DFT results

Mg6SSe5 (C2/m, No. 12)
functional: N12
remark: doubtful
hole mass (harmonic mean over directions): 0.376 m_e

CaCdPH (P63mc, No. 186)
functional: hybrid DFT (HSE06)
calculated widest gap near the Fermi level: 1.875 eV
calculated gap between filled and empty levels: 1.875 eV

V2Ir3Zn (P4/mmm, No. 123)
functional: SOGGA
density of states within about 0.4 eV of the Fermi level: 0.843 states/eV per atom

NpAsS (P4/nmm), neutral As interstitial, 24-atom cell, from the pure elements
functional: DFT (r2SCAN)
remark: doubtful: it includes the strain energy of another functional's geometry
formation energy: 3.63 eV

CaCuPtO4 (Imma, No. 74), neutral vacancy on the Pt sublattice, periodic cell with 28 atoms
functional: DFT (PBEsol)
remark: doubtful: the moment doesn't fit the electron count, so bands are partly filled on this k-mesh
net spin moment of the cell: 1.17 μB
largest spin moment on one atom: 0.155 μB

LT-TiPtGe
functional: TASK
calculated widest gap near the Fermi level: 1.181 eV
calculated gap between filled and empty levels: 1.181 eV

indium(III) oxide (In2O3) (C2/m, No. 12), (0 0 1) surface plane, slab thickness = 13.2 Å
functional: DFT (r2SCAN)
calculated smallest direct gap: 1.424 eV
lab value: bulk In2O3 (cubic bixbyite, Ia-3): band gap 2.7 eV (single crystal, photoemission)

AgCuAl (I4mm, No. 107)
functional: MACE-MPA-0 (machine-learned potential)
volume: 14.7 Å³/atom

Au7GaSn2Sb2 (I4/mmm, No. 139)
functional: DFT (PBEsol)
density of states within about 0.4 eV of the Fermi level: 0.447 states/eV per atom

CsRbZn2P2 (P-3m1, No. 164), (11-20) surface plane, slab thickness = 6.1 Å
functional: hybrid DFT (HSE06)
calculated smallest direct gap: 1.693 eV

MgZn3Se3Te (P3m1, No. 156), neutral antisite Te on the Se sublattice (next to 1 Mg and 3 Zn), 32 atoms per supercell, pure elements as reference
functional: optB88-vdW
remark: doubtful: it includes the strain energy of another functional's geometry
formation energy: 0.56 eV

In2Al4As3Sb3 (P3m1), Sn substituting for Sb (site 3 of 3), 1 in 12
functional: MACE-MPA-0+D3(BJ) (machine-learned potential)
substitution energy: 0.51 eV

Ga2BP3 (P3m1, No. 156), (11-20) surface plane, slab thickness = 3.6 Å
functional: hybrid DFT (HSE06)
ionization potential: 6.19 eV

MgPt5Al2 (I4/mmm)
functional: MACE-MPA-0 (machine-learned potential)
remark: without LO-TO splitting
highest zone-center phonon: 309 cm-1

Sn3PtS4Se4 (P3m1), Sb substituting for Sn (site 1 of 3), 1 in 9
functional: hybrid DFT (HSE06)
remark: doubtful: it includes the strain energy of another functional's geometry
substitution energy: 0.95 eV

YFe2O4 (P2/m, No. 10), Fe-site Co, site fraction 1/8
functional: r2SCAN+rVV10
net spin moment of the cell: 1 μB
largest spin moment on one atom: 3.842 μB

LaPdMnGe2 (I-4m2, No. 119), (1 0 0) surface plane, slab thickness = 4.2 Å
functional: hybrid DFT (HSE06)
remark: doubtful: it includes the strain energy of another functional's geometry
surface energy: 1.39 J/m2

Sn6AsTe3S2 (C2/m), (010) surface, 12.7 Å film
functional: MACE-MPA-0 (machine-learned potential)
surface energy: 0.17 J/m2

ordered AlAs0.5Sb0.5 (P3m1, No. 156)
functional: PET-OMat-S+D3(BJ) (machine-learned potential)
formation energy: -0.19 eV/atom

BaCoTe2O8 (C2/m, No. 12), (1 0 0) surface plane, slab thickness = 8.5 Å
functional: r2SCAN+rVV10
electron affinity: 5.04 eV

Fe8Ir (I4/mmm)
functional: DFT (r2SCAN)
formation energy: -0.08 eV/atom

ordered Sn0.75Ge0.25O2 (Cm, No. 8), neutral Ge interstitial, 36 atoms per supercell, pure elements as reference
functional: OFR2
remark: doubtful: it includes the strain energy of another functional's geometry
formation energy: 1.06 eV

Sc4PdNi3 (R-3m, No. 166), (10-10) surface plane, slab thickness = 5.2 Å
functional: PET-OMat-S (machine-learned potential)
surface energy: 1.28 J/m2

HfTiFeIr (F-43m, No. 216), neutral vacancy on the Hf sublattice, 32 atoms per supercell, pure elements as reference
functional: SCAN+rVV10
remark: doubtful: it includes the strain energy of another functional's geometry
formation energy: 4.13 eV